compound	space group	measured	functional	remark	result
cubic intermetallic MgCu2Ga	No. 225	-	r2SCAN meta-GGA	-	width of the hyperbolic range of photon energy 0.00 eV; chroma C* 10; lightness L* 80; redness a* -7; yellowness b* -8; least plasma energy over polarisations 7.94 eV
rhombohedral strontium gallate	No. 166	SrGa2O4 (P21/c): volume = 14.42 Å³/atom (diffraction)	HSE06 hybrid DFT	-	volume 13.4 Å³/atom
zinc monoxide	-	size of the birefringence = 0.016 (hexagonal, at 589 nm), refractive index = 2 (zincite)	r²SCAN, of the electrons alone, at long wavelengths	-	birefringence 0.015; refractive index 2.087
beta-osmium tetraphosphide	-	-	r2SCAN meta-GGA	-	net magnetic moment 0.00 μB/atom
rhombohedral bismuth cadmium telluride (Bi2CdTe4)	No. 166	-	optB86b-vdW	-	formation energy -0.25 eV/atom
monoclinic PbBOF3	No. 4	-	r2SCAN meta-GGA	-	formation energy -2.71 eV/atom
Heusler MgNi2In	No. 225	-	the RPA on formation and cohesion (on PBEsol's orbitals)	from fcc In	formation energy by the RPA -0.22 eV per atom
chalcopyrite CuGaS2	I-42d	-	a calculation of effective masses (r²SCAN on HSE06+D3's structure, without spin-orbit coupling)	-	distance from the holes' edge to the other spin's 0.00 eV
NaBO2	R-3c	-	r2SCAN meta-GGA	-	static dielectric constant 6.8
rhombohedral Hf2NCl2	No. 166	-	rev-vdW-DF2	-	volume 17.4 Å³/atom
monoclinic cesium rubidium lead bromide (CsRbPb2Br6)	No. 6	-	r²SCAN+rVV10	-	mean electron effective mass 0.27 m_e
orthorhombic SbTeBr	No. 62	-	HSE06 hybrid DFT	-	computed least direct gap 1.59 eV
monoclinic lithium copper zirconium sulfide (LiCuZrS3)	No. 11	-	r²SCAN+rVV10	-	net magnetic moment 0.00 μB/atom
tetragonal intermetallic Pd3Ag5Cd8	No. 123	-	r2SCAN meta-GGA	-	width of the hyperbolic range of photon energy 0.00 eV; chroma C* 16; lightness L* 85; redness a* 12; yellowness b* 11; least plasma energy over polarisations 6.65 eV
LiTe2Cl3	C2/m	-	r²SCAN+D4	-	lowest optical vibration 24 cm⁻¹; highest vibration at Γ, with the longitudinal shift 411 cm⁻¹; total width of the hyperbolic ranges 245 cm⁻¹; lowest polar vibration 24 cm⁻¹
tetragonal LaZnSbO	No. 129	-	r²SCAN+rVV10	-	computed band gap 0.18 eV
Lu2ReO4F5	C2/c	-	r2SCAN meta-GGA	-	electronic permittivity 2.50; lowest optical vibration at Γ -73 cm⁻¹; highest vibration at Γ, with the longitudinal shift 1023 cm⁻¹
monoclinic Sr2(SeO3)(TeO3)	No. 11	-	r2SCAN meta-GGA	-	computed band gap 3.25 eV
hexagonal Na4Be4AsP3	No. 187	-	r2SCAN meta-GGA	-	volume 17.5 Å³/atom
orthorhombic bismuth thioiodide	No. 59	BiSI (Pnma): volume = 29.62 Å³/atom (diffraction)	r2SCAN meta-GGA	-	volume 37.8 Å³/atom
tetragonal calcium cadmium oxide (Ca4CdO5)	No. 129	-	r2SCAN meta-GGA	-	volume 13.6 Å³/atom
inverse perovskite La3InO	-	-	r2SCAN meta-GGA	-	density 6.91 g/cm³; energy above competing phases -64 meV/atom; cohesive energy 5.00 eV/atom; states at Fermi level 0.53 per eV per atom
tetragonal palladium indium gallium telluride (PdInGaTe4)	No. 82	-	r²SCAN+rVV10	-	formation energy -0.36 eV/atom
tetragonal thulium aluminum germanide (Tm2AlGe2)	No. 127	-	PBEsol, Reuss's bound at 300 K	-	Reuss bulk modulus at 300 K by PBEsol 82.8 GPa